Ca2IrB (space group #160); DFT (r2SCAN); lattice constant a: 3.672 Å; lattice constant c: 23.23 Å
(010)-oriented WVO4 surface (space group #60), 16.6 Å film; hybrid DFT (HSE06) (remark: not the ground state; doubtful: the cells may be in different spin or electronic states, so their differences needn't come from the stated change); total magnetic moment per atom: 0.39 μ_B/atom
Rb4CaCdSn2 (space group C2/m); DFT (r2SCAN); mixing energy relative to Rb2CdSn and Rb2CaSn in the Cmcm structure: -23.23 meV/atom
Cs2KI3 (space group P-3m1); EV93; calculated band-gap energy: 4.51 eV
ordered AlTe0.5Se0.5, isolated sheet; DFT (r2SCAN); valence band maximum below the vacuum level: 5.47 eV
In4N3As (space group P3m1), neutral N vacancy (site 2 of 3), 32-atom cell, from the pure elements; optB88-vdW (remark: doubtful: it includes the strain energy of another functional's geometry); ΔEf: 1.55 eV
LiBaSb (space group #194), sodium substituting for lithium (Na_{Li}), 1 in 8; DFT (r2SCAN); calculated widest band gap in the vicinity of the Fermi level: 1.025 eV; calculated ε(lowest unoccupied) − ε(highest occupied): 1.025 eV
UO2Br (space group #63), isolated sheet, 2 layers; rev-vdW-DF2+U; largest single-site spin moment (m_max): 1.078 Bohr magnetons
ordered Hf0.5Ti0.5SSe (space group #10), isolated sheet, 1 layer; rev-vdW-DF2; electronic density of states near the Fermi level (within about 0.2 eV): 0.142 states/eV per atom
VIr3 (space group #221), niobium substituting for vanadium (Nb_{V}), 1 in 8; DFT (r2SCAN); lattice constant a: 3.822 Å; doped-site bond distance d_avg, averaged over the 12 nearest neighbours: 2.734 Å; relative variation of the volume per atom: 0.953 %
(010)-oriented double perovskite Sr2LuBiO6 surface, 11.9 Å film; HSE12s+SOC; calculated band-gap energy: 2.70 eV
ordered Hf0.25Zr0.5Ti0.25N (space group #12); PET-MAD-S 1.6 (machine-learned potential) (remark: without LO-TO splitting); highest phonon wavenumber at q = 0 (without LO–TO splitting): 550 cm⁻¹
MnFe2ZnN (space group #123), neutral nitrogen vacancy (V_{N}), 30-atom cell; DFT (r2SCAN); electronic density of states near the Fermi level (within about 0.4 eV): 0.558 states/eV per atom; spin polarization ratio near the Fermi energy: -51.99 %; total spin moment per cell: 49.43 Bohr magnetons; largest single-site spin moment (m_max): 3.303 Bohr magnetons
Fe5Co2Ni (space group #6); hybrid DFT (HSE06); electronic density of states near the Fermi level (within about 0.4 eV): 0.353 states/eV per atom; spin polarization ratio near the Fermi energy: -37.28 %; largest single-site spin moment (m_max): 3.110 Bohr magnetons
Ni3Ge (space group I4/mmm); PET-OMat-S (machine-learned potential); formation energy from the elements: -0.24 eV/atom; vs experiment: Ni3Ge (Pm-3m): formation enthalpy = -117 kJ/mol
(11-20)-oriented Ni3Fe surface (space group #166), 4.9 Å film; HSE12s; electronic density of states near the Fermi level (within about 0.2 eV): 0.255 states/eV per atom; spin polarization ratio near the Fermi energy: 1.87 %; largest single-site spin moment (m_max): 3.400 Bohr magnetons
InGa3NAs3 (space group Pm), neutral Ga vacancy (next to 4 As), 32-atom cell, from the pure elements; hybrid DFT (HSE06) (remark: doubtful: it includes the strain energy of another functional's geometry); ΔEf: 1.99 eV
Li2ZnGeO4 (space group Pmn21); DFT-PBEsol; incompressibility: 91 GPa
(110)-oriented Hf2TaAu surface (space group #123), 9.5 Å film; DFT-PBEsol; workfunction: 4.25 eV
VCuGa2 (space group #123), neutral gallium vacancy (Vac_{Ga}), 32-atom cell; HISS; electronic density of states near the Fermi level (within about 0.4 eV): 0.275 states/eV per atom
Cd3STe2 (space group #44); SCAN (remark: doubtful: it includes the strain energy of another functional's geometry); formation energy from the elements: -0.56 eV/atom
K5AuI4 (space group I4/mmm), neutral K vacancy (next to 4 Au and 2 I), 30-atom cell; DFT (r2SCAN) (remark: doubtful); total spin moment per cell: 0.333 Bohr magnetons; largest single-site spin moment (m_max): 0.075 Bohr magnetons
CrMn2Ni (space group #123); optB88-vdW (remark: doubtful: it includes the strain energy of another functional's geometry); formation energy from the elements: 0.02 eV/atom
(110)-oriented Ta4NbW surface (space group #123), 4.6 Å film; r2SCAN+SOC; workfunction: 4.64 eV
(10-11)-oriented FeNi6 surface (space group #148), 8.2 Å film; HLE17; total magnetic moment per atom: 0.92 μ_B/atom
Sc5SnTe5 (space group #12); DFT (r2SCAN); formation energy from the elements: -1.30 eV/atom
LaPt2Zn4 (space group #136), neutral interstitial argon atom (Ar_{i}), 28-atom cell, from the pure elements; hybrid DFT (HSE06) (remark: doubtful: it includes the strain energy of another functional's geometry); ΔEf: 5.69 eV
Ti4InBiN2 (space group #187); DFT (r2SCAN); lattice constant a: 3.213 Å; lattice constant c: 13.44 Å; density: 7.513 g/cm3; average nearest-neighbor distance ⟨dNN⟩: 2.331 Å; shortest interatomic contact: 2.108 Å
Mg2La (space group #194), neutral antisite lanthanum on the magnesium sublattice (La_{Mg}) (site 2 of 2), 36-atom cell; DFT (LDA); electronic density of states near the Fermi level (within about 0.4 eV): 1.083 states/eV per atom
(0001)-oriented AgSnCl3 surface (space group #148), 12.0 Å film; DFT (LDA) (remark: doubtful: it includes the strain energy of another functional's geometry); γ_surf: 0.03 J m⁻²
MnO2 (space group Fd-3m); DFT (r2SCAN) (remark: not the ground state); calculated widest band gap in the vicinity of the Fermi level: 1.452 eV; calculated ε(lowest unoccupied) − ε(highest occupied): 1.452 eV; vs experiment: MnO2 (β, P42/mnm): band gap = 0.26 eV
Mg2SiO4 (space group #141), arsenic substituting for magnesium (As_{Mg}), 1 in 8; PBE0 (remark: doubtful); calculated widest band gap in the vicinity of the Fermi level: 2.406 eV; vs experiment: undoped Mg2SiO4 (Pnma): optical gap = 8.4 eV (optical absorption and reflectivity)